Simulation summary

PBE run on C3GeSi3Sn (P3m1), neutral Sn-on-Ge antisite, 32-atom supercell, referenced to the pure elements (remark: doubtful: it includes the strain energy of another functional's geometry) finished: defect formation energy = 1.00 eV
PET-MAD-S 1.6 (machine-learned potential) run on intermetallic RuCu2 (I4/mmm), (001) face, d_slab = 17.5 Å finished: γ_surf = 1.86 J/m^2
r2SCAN run on Zr3Ta4C7 (zirconium tantalum carbide) (C2/m) finished: heat of formation = -0.91 eV/atom
LDA run on TaSnSe4 (tantalum tin selenide) (P2/m) (remark: doubtful: it includes the strain energy of another functional's geometry) finished: heat of formation = -0.53 eV/atom
PBE run on wurtzite magnesium telluride, P substitutional on Te, sublattice concentration 1/18 (remark: doubtful: it includes the strain energy of another functional's geometry) finished: substitution energy E_sub = 2.13 eV
PBE+D3(BJ) run on C2GeO4Si3 (C2), 2D sheet, 1-layer finished: heat of formation = -1.34 eV/atom
r2SCAN run on AlBNSb (P3m1), neutral B-site vacancy, 36 atoms per supercell finished: average DOS within approximately ±0.4 eV of the Fermi level = 0.086 states/eV per atom
HSE06 run on CaAl2Si2 (calcium aluminum silicide), (11-20) slab, approx. thickness 8 Å, Sr instead of the outermost Ca finished: EA = 2.92 eV
r2SCAN run on intermetallic Pd2PtNi5 (P4/mmm) finished: average DOS within approximately ±0.4 eV of the Fermi level = 1.132 states/eV per atom, spin polarization near the Fermi level = -72.73 %, maximum local spin moment = 0.936 μ_B
LDA run on rock-salt SnSe (Fm-3m), (110) surface, 8.4 Å film finished: γ_surf = 0.39 J/m^2
HSE06 run on antifluorite dimagnesium germanide (Fm-3m) finished: computed maximum bandgap in the neighbourhood of the Fermi energy = 0.567 eV, computed HOMO-LUMO energy gap ΔEHL = 0.567 eV; vs experiment: band gap = 0.74 eV (extrapolated to 0 K)
TPSS run on GeAs (I4mm) finished: average DOS within approximately ±0.4 eV of the Fermi level = 0.313 states/eV per atom
WC run on TaNiSi (tantalum nickel silicide) (F-43m) finished: average DOS within approximately ±0.2 eV of the Fermi level = 0.723 states/eV per atom, mean Fermi speed = 3.876 10⁵ m/s
PBE run on Sc2InAlN4 (C2/m) finished: computed lowest direct band-gap energy E_dir = 1.835 eV
PBEsol run on intermetallic VAu4 (I4/m), (110) face, d_slab = 9.2 Å finished: work function Φ = 4.91 eV
PBEsol run on FeCoSi4 (iron cobalt silicide) (R-3m), (11-20) face, d_slab = 3.8 Å (remark: doubtful) finished: γ_surf = 1.81 J/m^2
PBEsol run on SiGeO4 (P1) (remark: doubtful) finished: volume = 18.0 Å³/atom
PBEsol run on Au, (111) film, about 7 Å thick, with Ni for the outermost Au finished: net magnetization = 0.45 μB per atom
PET-MAD-S 1.6 (machine-learned potential) run on LiAgF2 (lithium silver fluoride) (Pmn2_1), (100) face, d_slab = 6.3 Å finished: γ_surf = 0.44 J/m^2
PET-OMat-S (machine-learned potential) run on intermetallic FeNi2 (I4/mmm) (remark: without LO-TO splitting) finished: top zone-centre optical mode = 281 cm^-1
HSE06@PBE run on In5GaTe6 (indium gallium telluride), 2D sheet finished: EA = 3.73 eV
r2SCAN run on NbWO4 (niobium tungsten oxide) (P-42_1m) finished: volume = 11.5 Å³/atom
PBEsol run on Ca3CdO4 (P4/mmm), (110) surface, 7.1 Å film finished: EA = 2.30 eV
PBEsol run on theta-Al2Cu, Pt substitutional on Cu, 12.5% Pt doping finished: average DOS within approximately ±0.4 eV of the Fermi level = 0.356 states/eV per atom
SevenNet-l3i5 (machine-learned potential) run on cuprite red copper oxide, neutral F at an interstitial site, O-rich environment, 24 atoms per supercell finished: defect formation energy = -1.74 eV
PET-OMat-S (machine-learned potential) run on intermetallic Ag5In3 (P-3m1) finished: K0 = 57 GPa
vdW-DF-cx run on InGa2P3 (indium gallium phosphide) (P3m1), Zn substitutional on Ga (site 1 of 2), sublattice concentration 1/8 (remark: doubtful: it includes the strain energy of another functional's geometry) finished: substitution energy E_sub = 0.76 eV
HSE06@PBE run on HfSi2N4 (Cc) finished: computed energy gap = 3.18 eV
PBE+D3(BJ) run on MoReS4 (molybdenum rhenium sulfide) (Pm), 2D sheet, layer count 2 finished: cleavage energy Ecl = 0.59 J/m^2
LDA run on Mg3Zn2O5 (magnesium zinc oxide) (C2/m), (100) face, d_slab = 13.0 Å (remark: doubtful: it includes the strain energy of another functional's geometry) finished: γ_surf = 3.10 J/m^2
r2SCAN run on Mo2S3Se (Pm), 2D sheet, layer count 2 finished: hole effective mass mh* harmonically averaged over directions = 1.135 m_0
PBE run on δ-WN (P-6m2), (11-20) surface, 8.5 Å film finished: work function Φ = 4.47 eV; vs experiment: WN (phase not stated): work function = 5 eV